## ordered Ta₀.₂₅Nb₀.₇₅ [Fm3̄m, #225], (110) facet, 4.6-Å-thick slab
LDA results
work function: 5.0 eV

## zinc-blende hafnium monocarbide [F4̄3m, #216], (110) facet, 5.4-Å-thick slab
PBEsol results
work function: 3.4 eV
lab value: HfC (Fm-3m): work function 4.63 eV

## InSbSe₃, phosphorus substituting for selenium (P_Se) (next to 3 Sb) in a sheet, 16.7% P doping
r²SCAN+D3(BJ) results
remark: doubtful
work function: 6.2 eV

## rutile-type iridium dioxide, (001) facet, 4.7-Å-thick slab
PBE results
work function: 4.8 eV

## CuPt₃ [Pmmm, #47], (110) facet, 4.5-Å-thick slab
WC results
work function: 5.7 eV

## CdCl2-type cobalt dichloride, 2D sheet, 1 monolayer
LDA+U results
remark: doubtful: the run may have ended in a false, metastable or unconverged electronic or spin state
work function: 6.8 eV

## Al₆Co [C2/m, #12], (001) facet, 6.3-Å-thick slab
PBEsol results
work function: 4.1 eV

## orthorhombic NiTiSi, (010) facet, 3.7-Å-thick slab
PBE results
work function: 4.4 eV